Simulation summary

## orthorhombic HgMgSeTe in Pmm2
DFT-PBE results
formation energy: -0.6 eV/atom

## Au2Pd2In3Sn in Pmm2
PET-OMAD-S (machine-learned potential) results
volume: 19 Å³/atom

## cubic Mn₂RhCo in Fm3̄m
DFT-PBEsol results
density of states within about 0.4 eV of the Fermi level: 0.752 states/eV per atom
spin polarisation near the Fermi level: 69.38 %
largest spin moment on one atom: 3.060 μB

## monoclinic Ag₂CoSn in Pm
PET-OMat-S (machine-learned potential) results
volume: 17 Å³/atom

## hexagonal AuPbO₂ in P6₃/mmc
TPSS results
density of states within about 0.4 eV of the Fermi level: 0.341 states/eV per atom

## hexagonal MgCu₂Si in P6₃/mmc
MACE-MPA-0 (machine-learned potential) results
shear modulus (Hill average): 16.02 GPa
Young's modulus (Hill average): 45.41 GPa
elastic constant C11: 127.3 GPa
elastic constant C12: 75.55 GPa
elastic constant C13: 38.79 GPa
elastic constant C33: 283.0 GPa

## orthorhombic PdPtCd₄Zn₂ in Pmm2, superlattice with a 1 + 1 repeat
DFT-PBEsol results
density of states within about 0.4 eV of the Fermi level: 0.339 states/eV per atom

## PtSe₂ (platinum diselenide), sheet, 2L, θ = 0°, Se aligned over a deeper Se atom
WC results
ionization potential: 4.8 eV

## trigonal In₆As₄SbP in P3m1, superlattice with a 1 + 1 repeat
PET-OMAD-S (machine-learned potential) results
volume: 29 Å³/atom

## WSeTe, sheet
DFT-HSE06 results
remark: doubtful
ionization potential: 5.7 eV

## tetragonal TiSnO₄ in P4̄2₁m, superlattice with a 2 + 2 repeat
DFT (LDA) results
volume: 11 Å³/atom

## InGaSe2, sheet
PBE+D3(BJ)+SOC results
remark: doubtful
electron affinity: 4.3 eV

## trigonal RuRhCo₂ in P3m1
DFT-PBEsol results
lattice constant a: 2.614 Å
lattice constant c: 8.139 Å
density: 11.10 g/cm³
mean distance to the nearest neighbour: 2.474 Å
mean distance from Co to its 12 nearest neighbours: 2.544 Å

## AlGaP2 in P-4m2, 2 + 2 superlattice
revPBE results
volume: 21 Å³/atom

## monoclinic VSnSe₂S₂ in P2/m, superlattice with a 2 + 2 repeat
PBE+D3(BJ) results
density of states within about 0.4 eV of the Fermi level: 0.537 states/eV per atom
spin polarisation near the Fermi level: 45.32 %
largest spin moment on one atom: 0.958 μB

## KNbO3 in P4mm
BLYP results
remark: doubtful
electron effective mass: 0.43 m_e

## chalcopyrite silver aluminum selenide
DFT-PBEsol results
volume: 24 Å³/atom
experimental value: volume 23.83 Å³/atom (diffraction)

## trigonal Y₂Ag₂MgSn in P3m1, superlattice with a 1 + 1 repeat
DFT-PBE results
density of states within about 0.4 eV of the Fermi level: 0.733 states/eV per atom

## Zr4CN3 in C2/m
DFT-r2SCAN results
lattice constant a: 10.84 Å
lattice constant b: 3.266 Å
lattice constant c: 5.659 Å
density: 7.053 g/cm³
mean distance to the nearest neighbour: 2.296 Å
β of the conventional cell: 99.97 °

## GaSe, sheet, two layers, turned 180°, Se over a hollow
revPBE+D3(BJ) results
ionization potential: 5.3 eV

## InS (indium monosulfide), sheet
r2SCAN+D3(BJ) results
remark: doubtful: it includes the strain energy of another functional's geometry
formation energy: -0.7 eV/atom

## monoclinic ZrHf₂PdSi₄ in Pm
PET-OMat-S (machine-learned potential) results
formation energy: -0.6 eV/atom

## tetragonal FeMoCo₃Pt₃ in P4̄m2, superlattice with a 1 + 1 repeat
DFT-PBE results
density: 14.14 g/cm³
mean distance to the nearest neighbour: 2.623 Å
lattice constant a: 3.799 Å
lattice constant c: 7.439 Å
mean distance from Fe to its 12 nearest neighbours: 2.633 Å
mean distance from Mo to its 12 nearest neighbours: 2.703 Å

## C (carbon), sheet, two stacked monolayers, same orientation, carbon over hollow sites
DFT (LDA) results
binding energy of the two layers: 0.146 J/m²